Formula & Space group & System & Functional & Remark & Result & observed \\
\hline
monoclinic PtNiAg$_2$Al$_6$ & No. 8 & - & LDA & - & a-axis length 12.53 Å; lattice parameter b 4.207 Å; c lattice constant 7.285 Å; lattice parameter β (conventional cell) 125.5 ° & - \\
4H-CdI2 & P63mc & sheet, 3 layers & LDA & - & calculated bandgap 2.12 eV & bulk CdI2 (P63mc): band gap = 3.47 eV (an indirect gap, at an unstated temperature, from the absorption edge) \\
rhombohedral PdPtTe$_2$ & No. 160 & (11$\bar{2}$0) surface plane, slab thickness = 6.0 Å & PBEsol & - & DOS within ~0.2 eV of E$_F$ 0.521 states/eV per atom & - \\
In2Al2S5O & C2 & (100) surface, 18.1 Å film & r²SCAN & - & VBM depth below vacuum 5.92 eV & - \\
trigonal Pb₃SSeTe & P3m1 & - & HSE06 & - & calculated max. energy gap near E$_F$ 0.933 eV; calculated occupied-unoccupied gap 0.933 eV & - \\
α-WB & No. 141 & (110) surface plane, slab thickness = 4.4 Å & PBEsol & - & electron work function 4.77 eV & - \\
tetragonal MgWO$_4$ & No. 141 & (110) surface plane, slab thickness = 7.1 Å & LDA & doubtful: it includes the strain energy of another functional's geometry & surface energy 0.90 J m-2 & - \\
monoclinic Mg$_3$ZnSn$_2$O$_8$ & No. 6 & - & PBE & - & density ρ 5.156 g/cc; mean distance to the closest neighbouring atom 2.037 Å; a-axis length 5.206 Å; lattice parameter b 3.131 Å; c lattice constant 9.952 Å; lattice parameter β (conventional cell) 90.25 ° & - \\
monoclinic Cu$_2$SnS$_3$ & No. 9 & (010) surface plane, slab thickness = 17.2 Å & r2SCAN+rVV10 & - & electron affinity χ 4.90 eV & - \\
rhombohedral YSbI$_6$ & No. 146 & sheet, thickness 1 layer & r2SCAN+D3(BJ) & - & calculated bandgap 3.00 eV & - \\
RuAl & - & (110) film, ≈11-Å-thick layer & WC & - & calculated bandgap 0.00 eV & - \\
LiGaGe-type LiZnSb & - & (10$\bar{1}$0) surface plane, slab thickness = 11.6 Å & PBE & - & calculated smallest direct gap 0.586 eV & - \\
trigonal Co$_2$NiSi$_6$ & No. 164 & (10$\bar{1}$0) surface plane, slab thickness = 9.7 Å & LDA & - & surface energy 2.25 J m-2 & - \\
orthorhombic LaScO$_3$ & - & (001) surface plane, slab thickness = 11.3 Å & MACE-MPA-0 (machine-learned potential) & - & surface energy 1.10 J m-2 & - \\
orthorhombic HfNi$_4$AsP & No. 65 & - & r²SCAN & - & DOS within ~0.4 eV of E$_F$ 0.657 states/eV per atom; formation energy referenced to the P42/mnm phases of HfNi$_4$As$_2$ and HfNi$_4$P$_2$ 3.591 meV/atom & - \\
tetragonal CoPt$_3$Ni$_2$ & No. 123 & - & EAM (force field) & - & mean atomic volume 12.7 Å³/atom & - \\
trigonal SnPtSe$_4$ & No. 164 & substitutional phosphorus impurity at the selenium site (next to 3 Pt), on 1 of 16 sublattice sites & PBE & doubtful: it includes the strain energy of another functional's geometry & substitution energy 0.56 eV & - \\
MoW$_3$S$_4$Se$_4$ & - & sheet & HSE06@PBE & - & calculated bandgap 2.22 eV & - \\
orthorhombic MgAlInS$_4$ & No. 74 & - & PBE & - & density ρ 3.311 g/cc; mean distance to the closest neighbouring atom 2.480 Å; a-axis length 7.380 Å; lattice parameter b 7.529 Å; c lattice constant 10.63 Å; mean In–neighbor distance (6 nearest neighbors) 2.621 Å & - \\
Ni$_2$GeSi & - & (100) film, ~9 Å thick, outermost Ge replaced by Pt & LDA & - & electron work function 5.30 eV & - \\
orthorhombic TaNbN$_2$ & No. 44 & neutral tantalum vacancy, supercell size: 32 atoms & PBE & - & mean outward NN displacement Δr around the defect 0.119 Å; maximum displacement of a host atom from its unrelaxed position 0.144 Å & - \\
rhombohedral CdZnS$_2$ & No. 160 & (11$\bar{2}$0) surface plane, slab thickness = 5.9 Å & PBEsol & - & VBM depth below vacuum 6.09 eV & - \\
Cs2PtBr6 & - & (110) film, about 8 Å thick (on the ordered crystal's own axes), with Cl for the outermost Br & PBE & - & mean distance to the closest neighbouring atom 2.709 Å; vertical distance between the top and bottom atoms 6.761 Å; first-neighbor distance from a substitutional site to the film's host atoms 2.356 Å & - \\
MoSSe & P-3m1 & sheet, 2 layers & PBE+D3(BJ) & - & electron affinity χ 4.56 eV & - \\
monoclinic Ga$_4$Al$_4$P$_5$As$_3$ & No. 8 & substitutional carbon impurity at the phosphorus site (site 2 of 5), on 1 of 10 sublattice sites & PBEsol & - & calculated max. energy gap near E$_F$ 1.021 eV; calculated occupied-unoccupied gap 0.000 eV & - \\
α-CsHF$_2$ & No. 140 & (100) surface plane, slab thickness = 12.2 Å & PBEsol & - & surface energy 0.16 J m-2 & - \\
rocksalt SiC & No. 225 & - & PBE+D3 & - & calculated bandgap 0.00 eV & SiC (hexagonal, P63mc): band gap = 3.26 eV \\
GaAs & - & (110) film, ~8 Å thick, outermost As replaced by N & LDA & - & VBM depth below vacuum 5.29 eV & - \\
CoSbO4 & Imma & (110) surface, 6.3 Å film & PBEsol & - & VBM depth below vacuum 5.72 eV & - \\
tetragonal Y$_2$Pd$_2$Pb & No. 127 & (100) surface plane, slab thickness = 7.7 Å & PBEsol & doubtful & DOS within ~0.2 eV of E$_F$ 0.674 states/eV per atom & - \\
orthorhombic Ca$_3$PbF$_8$ & No. 65 & substitutional sulfur impurity at the fluorine site (next to 3 Ca, 6 F and 1 Pb), on 1 of 16 sublattice sites & PBE & - & substitution energy 6.14 eV & - \\
orthorhombic RbAuS & No. 63 & - & HSE06 & - & calculated smallest direct gap 3.137 eV & - \\